First-principles data

| formula | symmetry | system | functional | remark | electron effective mass [m_e] | experimental value |
|---|---|---|---|---|---|---|
| Cs2CoSeSF | Cm | -1% uniaxial strain along [11-20] | GGA-PBEsol | doubtful: it relaxed to a cell whose proportions differ from the given one's by over 8% | 0.80 | - |
| alpha-cristobalite GeO<sub>2</sub> | - | -2.4% axial strain in the [110] direction | r2SCAN meta-GGA | - | 0.44 | - |
| SrMg<sub>2</sub>Te<sub>3</sub> | P-3m1 | - | r2SCAN meta-GGA | - | 0.29 | - |
| SrO<sub>2</sub> | I4/mmm | at p = 12 GPa | MVS | - | 0.56 | - |
| MgAg<sub>2</sub>HfSe<sub>4</sub> | I-4 | - | BEEF-vdW | - | 0.41 | - |
| Ag<sub>3</sub>HfF<sub>7</sub> | Cm | +2.4% axial strain in the [100] direction | GGA-PBEsol | - | 0.64 | - |
| Cd<sub>2</sub>BiSbO<sub>6</sub> | R-3 | - | DFT-LDA | - | 0.80 | - |
| Cs<sub>2</sub>Ca<sub>2</sub>PAs | P4mm | - | r2SCAN meta-GGA | - | 0.55 | - |
| C18H10Cl2O2Te2 | P21/c | - | r²SCAN+D4 | - | 2.60 | - |
| AgGa4AlSe8 | P-42m | on the lattice of AgIn4AlSe8 | HSE06 hybrid DFT | - | 0.18 | - |
| CdGePAs | P1 | - | r2SCAN meta-GGA | - | 0.06 | - |
| Hf<sub>4</sub>ZrS<sub>6</sub>Se<sub>4</sub> | P3m1 | at p = 2 GPa | r2SCAN meta-GGA | - | 0.58 | - |
| CsRbAgSb | P2<sub>1</sub>/m | - | r2SCAN meta-GGA | doubtful | 0.44 | - |
| C6H14O5 | C2 | at 4.5 GPa | rVV10 | - | 2.90 | - |
| Be<sub>4</sub>MgTe<sub>5</sub> | I-4m2 | - | GGA-PBEsol | doubtful | 0.36 | - |
| WMoO<sub>6</sub> | - | atomically thin sheet, +1.6% equibiaxial in-plane strain | HSE12s | - | 0.64 | - |
| Mg2ZnHgSSe3 | Pm | at 4 GPa | r2SCAN meta-GGA | - | 0.15 | - |
| NaLiZnO<sub>2</sub> | P3m1 | - | HSEsol | - | 0.32 | - |
| Ba<sub>4</sub>Ca<sub>2</sub>SnGeTe<sub>8</sub> | C2/m | [001], [010] shear strain component = +1.5% | r2SCAN meta-GGA | - | 0.42 | - |
| 6H-ZnS | P6<sub>3</sub>mc | +3% axial strain in the [11-20] direction | r2SCAN meta-GGA | - | 0.19 | unstrained ZnS (F-43m): electron mass 0.2 m_e (infrared cyclotron resonance in pulsed fields) |
| RbScI<sub>4</sub>O<sub>12</sub> | C2 | - | r2SCAN meta-GGA | - | 1.30 | - |
| Mg2CdZnSe4 | Cm | - | vdW-DF-cx | - | 0.13 | - |
| YCuGeS<sub>3</sub> | P2<sub>1</sub>/m | - | r2SCAN meta-GGA | - | 0.95 | - |
| Ca2AuO2Cl | R-3m | -2% biaxial strain in the (0001) plane | r2SCAN meta-GGA | - | 0.56 | - |
| BaSr2Lu2O6 | I4/mmm | on the lattice of BaSr2Sc2O6 | GGA-PBEsol | - | 1.03 | - |
| CsKCa<sub>2</sub>P<sub>2</sub> | P4mm | - | DFT-LDA | - | 0.28 | - |
| MgCd<sub>2</sub>Zn<sub>2</sub>O<sub>5</sub> | Cm | - | GGA-PBEsol | - | 0.11 | - |
| Ba<sub>2</sub>GeSe<sub>4</sub> | P2<sub>1</sub>/m | +3% biaxial strain parallel to (100), zero out-of-plane strain | r2SCAN meta-GGA | - | 0.42 | - |
| paraelectric thiourea (CH<sub>4</sub>N<sub>2</sub>S) | - | - | SG4 | - | 1.42 | - |
| chalcopyrite ZnGeP<sub>2</sub> | I-42d | - | HSE06 hybrid DFT | - | 0.33 | - |
| Ca<sub>3</sub>YNP<sub>2</sub> | Immm | with the lattice vectors of Ca<sub>3</sub>LaNP<sub>2</sub> | GGA-PBEsol | - | 0.27 | - |
| BaYLiTe3 | P21/m | on the lattice of BaYLiSe3 | HSE06 hybrid DFT | - | 0.34 | - |